1. Ti6HfNb2In3 (Cmmm), +1.2% biaxial strain in the (001) plane: DFT (r2SCAN) lattice parameter a 4.838 Å, unit cell dimension b 14.46 Å, lattice constant c 6.466 Å, density 7.311 g/cc, mean nearest-neighbour distance 2.848 Å, shortest Ti nearest-neighbour distance 2.800 Å
2. monoclinic ordered Sn0.5Si2.5N4 (Pm, no. 6): DFT (r2SCAN) lattice parameter a 7.718 Å, unit cell dimension b 2.985 Å, lattice constant c 7.854 Å, density 3.896 g/cc, mean nearest-neighbour distance 1.748 Å, cell angle beta (conventional cell) 119.0 degrees
3. wurtzite MgTe (P63mc): DFT (PBEsol) lattice parameter a 4.562 Å, lattice constant c 7.414 Å, density 3.774 g/cc, mean nearest-neighbour distance 2.788 Å, average distance from Mg to its 4 nearest neighbors 2.789 Å [experimental value: a = 4.54, c = 7.39 Å (wurtzite, 298 K), density 3.86 g/cm³ (wurtzite, calculated (X-ray) density)]
4. VTe2 (P-6m2): r2SCAN+rVV10 lattice parameter a 3.604 Å, lattice constant c 21.64 Å, density 6.264 g/cc, mean nearest-neighbour distance 2.708 Å, shortest V nearest-neighbour distance 2.708 Å, longest V–X distance (X = first-shell neighbor) 2.709 Å
5. Co2B (I4/mcm), at 8 GPa: DFT (r2SCAN) lattice parameter a 4.882 Å, lattice constant c 4.211 Å, density 8.517 g/cc, mean nearest-neighbour distance 2.099 Å, mean distance d_avg of the 15 nearest atoms from the Co site 2.430 Å [experimental value: Co2B (CuAl2 type, I4/mcm) at ambient pressure: a = 5.016, c = 4.22 Å (X-ray powder diffraction); Co2B (I4/mcm) at ambient pressure: density 8100 kg/m³, or 8.1 g/cm³]
6. Al4NP2Sb (P-4m2), -1.6% biaxial strain in the (110) plane: hybrid DFT (HSE06) lattice parameter a 3.816 Å, lattice constant c 10.24 Å, density 3.405 g/cc, mean nearest-neighbour distance 2.251 Å, shortest P nearest-neighbour distance 2.337 Å, longest P–X distance (X = first-shell neighbor) 2.344 Å
7. orthorhombic ordered Mg0.25Cd0.25Zn0.5Te (Amm2, no. 38): DFT (r2SCAN) lattice parameter a 4.448 Å, unit cell dimension b 8.883 Å, lattice constant c 12.74 Å, density 5.132 g/cc, mean nearest-neighbour distance 2.702 Å
8. tetragonal Ir5Pt3 (P4/mmm, no. 123), external pressure of 2.5 GPa: DFT (r2SCAN) lattice parameter a 2.734 Å, lattice constant c 15.53 Å, density 22.11 g/cc, mean nearest-neighbour distance 2.695 Å, shortest Ir nearest-neighbour distance 2.655 Å, longest Ir–X distance (X = first-shell neighbor) 2.786 Å
9. LN-type ZnTiO3, [1-100] axis strained uniaxially by -1.6%: DFT (r2SCAN) lattice parameter a 5.030 Å, lattice constant c 13.81 Å, density 5.248 g/cc, mean nearest-neighbour distance 1.882 Å, shortest O nearest-neighbour distance 1.847 Å, longest O–X distance (X = first-shell neighbor) 2.262 Å [experimental value: unstrained ZnTiO3 (LiNbO3 type, R3c): a = 5.095, c = 13.718 Å; unstrained ZnTiO3 (R-3): density 5.12 g/cm³ (298 K)]
10. Ca2In3GaTe8 (Pm), +1.2% biaxial strain in the (010) plane: hybrid DFT (HSE06) lattice parameter a 6.819 Å, unit cell dimension b 11.52 Å, lattice constant c 6.899 Å, density 5.207 g/cc, mean nearest-neighbour distance 2.825 Å, shortest Ca nearest-neighbour distance 3.333 Å
11. tetragonal ordered AlAs0.5Sb0.5 (I-42d, no. 122), +2.4% (001) biaxial strain: DFT (r2SCAN) lattice parameter a 6.076 Å, lattice constant c 11.54 Å, density 3.908 g/cc, mean nearest-neighbour distance 2.544 Å, shortest Sb nearest-neighbour distance 2.684 Å, longest Sb–X distance (X = first-shell neighbor) 2.684 Å
12. cubic VZn3 (Pm-3m, no. 221): DFT (PBEsol) lattice parameter a 3.766 Å, density 7.684 g/cc, mean nearest-neighbour distance 2.663 Å [experimental value: a = 3.848 Å (diffraction)]